Simulation summary

Compound; Space group; System; measured; Functional; Remark; Result
Fe5Al3; Cmmm; under uniaxial strain of -1.5% in the [001] direction; -; PET-OMat-S (machine-learned potential); -; V/N 11.5 Å³/atom
WS3; P-1; -; -; r²SCAN+D3(BJ); -; density of states N(E) averaged over approximately E_F ± 0.4 eV 0.220 states/eV per atom
TaTi2Se6; C2/m; biaxial ε_∥ = -2.4%, (001) plane; -; rVV10; -; V/N 22.8 Å³/atom
fluorite-type PtSn2; Fm-3m; -; -; hybrid DFT (HSE06); -; theoretical VBM–CBM gap 0.00 eV
Zr3Nb2Se10; C2/m; -; -; r²SCAN+D3(BJ); -; "ρ 5.777 g/cc; mean distance to the closest neighbouring atom 2.636 angstrom; unit cell dimension a 13.89 angstrom; cell parameter along the b axis 3.658 angstrom; lattice parameter c 14.13 angstrom; lattice angle β of the conventional cell 90.98 deg"
Mg3BN3 (magnesium boron nitride); P4/mmm; biaxial ε_∥ = +2%, (001) plane; unstrained Mg3BN3 (P63/mmc): volume 12.46 Å³/atom (diffraction); hybrid DFT (HSE06); -; V/N 11.0 Å³/atom
KBa2BiO5; Immm; -0.5% biaxial strain in the (010) plane; -; SG4; -; V/N 18.5 Å³/atom
Mg3MnN2O; P4/mmm; -; -; DFT (PBEsol); -; net spin moment 0.39 μB/atom
AgLi2PSe4; I-42m; -; -; DFT (PBEsol); -; electron effective mass m* 0.40 m0
ordered NiGe0.25Si0.75; P4mm; -; -; GFN1-xTB (tight binding); -; V/N 13.4 Å³/atom
Ag2InGaTe4; I-42m; -; -; DFT (r2SCAN); -; wavenumber of the lowest-lying optical phonon at the Brillouin zone centre (negative if imaginary) 31.44 1/cm
Ru2BiO6; P-31m; -; -; DFT (r2SCAN); -; enthalpy of formation -1.14 eV per atom
y-yttrium disilicate; -; biaxial ε_∥ = -2%, (001) plane; -; PET-OMat-S+D3(BJ) (machine-learned potential); -; "strain energy per atom 7.470 meV per atom; average in-plane stress (tensile positive) -4.742 GPa"
NbMo; Cmmm; -; -; DFT (r2SCAN); -; "density of states N(E) averaged over approximately E_F ± 0.2 eV 0.608 states/eV per atom; average v_F 7.701 10⁵ m/s; energy relative to the Imm2 phase 18.97 meV per atom"
CuC2N3; Pnma; at 4 GPa; -; DFT (r2SCAN); doubtful; electron effective mass m* 0.67 m0
HfO2 (hafnium oxide); Pa-3; -; HfO2 (phase not stated): refractive index 1.95 (infrared); G0W0+BSE; -; "lowest direct exciton binding energy 0.538 eV; E_X (lowest bright state) 5.527 eV; reflectance R at λ = 589 nm 14.17 %; refractive index at 589 nm 2.207"